beta-Ni$_2$P$_2$O$_7$
functional: r2SCAN meta-GGA
remark: not the ground state
average volume per atom: 10.5 Å³ per atom
expt.: Ni2P2O7 (P21/c): volume 10.71 Å³/atom (diffraction)

LuVO$_3$ perovskite(001), d$_{slab}$ = 10.3 Å
functional: DFT (PBEsol)
γ$_{surf}$: 1.59 J/m2

Te4O9 [R-3], Ge substituting for Te (6-fold site), 1 in 8
functional: r2SCAN+rVV10
net spin magnetisation per cell: 2 Bohr magnetons
largest local spin magnetic moment μ$_{spin}$: 0.162 Bohr magnetons

rhombohedral LaAlO$_3$, point defect Ag$_{\mathrm{Al}}$, 1 in every 8 substituted
functional: HSE06 hybrid DFT
calculated largest E$_g$ near the Fermi energy: 2.998 eV
calculated E$_{gap}$ (HOMO-LUMO): 2.269 eV
net spin magnetisation per cell: 2 Bohr magnetons
largest local spin magnetic moment μ$_{spin}$: 0.886 Bohr magnetons
expt.: undoped LaAlO3 (perovskite, R-3c): band gap 5.6 eV

NaCa3RuO6 [R-3c]
functional: DFT (PBEsol)
remark: not the ground state
calculated largest E$_g$ near the Fermi energy: 0.339 eV
calculated E$_{gap}$ (HOMO-LUMO): 0.339 eV

In$_2$Ga$_4$Te$_5$Se, sheet
functional: TASK
remark: doubtful
CBM depth below vacuum: 3.03 eV

Hg$_6$ZnSe$_3$Te$_4$ [Cm], neutral point defect V$_{\mathrm{Te}}$ (site 1 of 4), 42-atom supercell
functional: DFT (PBEsol)
mean outward relaxation of the nearest neighbours around the defect: -0.521 Å
largest atomic shift in the host crystal: 0.812 Å

Ni$_3$CuAl$_4$ [Im$\bar{3}$m], neutral point defect O$_{\mathrm{i}}$, 32-atom supercell
functional: vdW-DF2
electronic DOS in a window of about ±0.4 eV centered on the Fermi energy: 0.312 states/eV per atom

In$_2$S$_2$Se(001) [C2/c], d$_{slab}$ = 11.9 Å
functional: r2SCAN meta-GGA
γ$_{surf}$: 0.14 J/m2

KNa$_2$YBr$_6$ [R3]
functional: HSE06 hybrid DFT
calculated density: 3.194 g/cm^3
average nearest-neighbor distance: 2.879 Å
lattice parameter a: 7.550 Å
c lattice constant: 20.64 Å
mean separation ⟨d⟩ between bromine and its 4 closest neighbors: 3.041 Å

orthorhombic SrCuO$_2$, point defect Al$_{\mathrm{Cu}}$, 1 in every 8 substituted
functional: r2SCAN+rVV10
remark: doubtful: it includes the strain energy of another functional's geometry
substitution energy E$_{sub}$: -3.87 eV

wolframite-type MgWO$_4$(001), d$_{slab}$ = 9.9 Å
functional: DFT (PBEsol)
average nearest-neighbor distance: 1.853 Å
film thickness (nucleus to nucleus): 9.332 Å
shortest interatomic distance d$_{min}$: 1.767 Å

Sr$_{12}$Ag$_3$Pt [R$\bar{3}$]
functional: r2SCAN meta-GGA
electronic DOS in a window of about ±0.4 eV centered on the Fermi energy: 0.809 states/eV per atom
energy relative to the composition-weighted average of Sr$_3$Pt and Sr$_3$Ag in their R$\bar{3}$c forms: -5.122 meV per atom

Cs2LiFeCl6, (110) film, about 14 Å thick, with F for the outermost Cl
functional: r2SCAN meta-GGA
magnetization M: 0.50 μB/atom

BaAu$_5$(10$\bar{1}$0) [P6/mmm], d$_{slab}$ = 12.0 Å
functional: DFT (PBEsol)
γ$_{surf}$: 1.08 J/m2

Ti6SnSb2 [P-62m], (10-10) surface, 6.2 Å film
functional: r2SCAN meta-GGA
γ$_{surf}$: 1.59 J/m2